Calculations on RbC8 [P6/mmm] (+3% biaxial strain in the (0001) plane) with GGA-PBE yield a lattice parameter a of 5.122 Å, a lattice parameter c of 5.666 Å, a theoretical density of 2.342 g/cc, a ⟨d_NN⟩ of 1.668 Å, a min. Rb–1NN distance of 3.197 Å and a longest center-to-vertex distance in the Rb coordination polyhedron of 3.197 Å.
With GGA-PBEsol, we obtain for Zn4Se3Te [P3m1] an E_form of -0.6 eV atom⁻¹.
With SevenNet-0 (machine-learned potential), we obtain for Ge5Si3 [P3m1] (uniaxial strain ∥ [1-100]: +1.6%) a total energy per atom referenced to zero strain of 1.331 meV per atom and a uniaxial stress (+ tensile, − compressive) of 1.199 GPa.
Calculations on TiBr3 [R-3] with rev-vdW-DF2 yield a net spin moment of 0.2 μB per atom.
With Stillinger-Weber (force field), we obtain for Zn2SeTe [P3m1] (at 4 GPa) a cell volume per atom of 24 A^3/atom.
With GGA-PBEsol, we obtain for B2 AlRu [Pm-3m] (-2% uniaxial strain along [111]) a lattice parameter a of 2.966 Å, a theoretical density of 8.152 g/cc, a ⟨d_NN⟩ of 2.526 Å, a min. Ru–1NN distance of 2.526 Å, a longest center-to-vertex distance in the Ru coordination polyhedron of 2.583 Å and a mean transverse normal strain of 0.478 %. As measured, unstrained AlRu (Pm-3m) has a = 2.992 Å (quoted from Fleischer et al.). As measured, unstrained AlRu (CsCl type (B2), Pm-3m) has a density of 7.87 g/cm³ (theoretical density).
With r2SCAN+rVV10, we obtain for AlB7As8 [Imm2] a calculated minimum direct band gap of 0.844 eV.
Calculations on CdZnS2 [R3m] with GGA-PBE yield an E_form of -0.7 eV atom⁻¹.
Calculations on zirconium orthogermanate [P-4m2] (at a pressure of 12 GPa) with GGA-PBE (remark: doubtful) yield a hole conductivity effective mass (directional harmonic mean) of 2.080 m0.
With GGA-PBEsol, we obtain for PtPdNi2Ge4 [Pm] (+2.4% equibiaxial strain in (001)) a lattice parameter a of 5.674 Å, a b-axis length of 3.607 Å, a lattice parameter c of 5.816 Å, a theoretical density of 9.899 g/cc, a ⟨d_NN⟩ of 2.409 Å and a min. Ge–1NN distance of 2.383 Å.
Calculations on wurtzite CuCl [P63mc] (-2% uniaxial strain along [1-100]) with PBE+D3(BJ) yield a total energy per atom referenced to zero strain of 0.308 meV per atom and a uniaxial stress (+ tensile, − compressive) of -0.286 GPa.
With r2SCAN meta-GGA, we obtain for Mg2ZnO3 [C2/m] (remark: doubtful: it includes the strain energy of another functional's geometry) an energy relative to the Immm ordering of 0.906 meV per atom.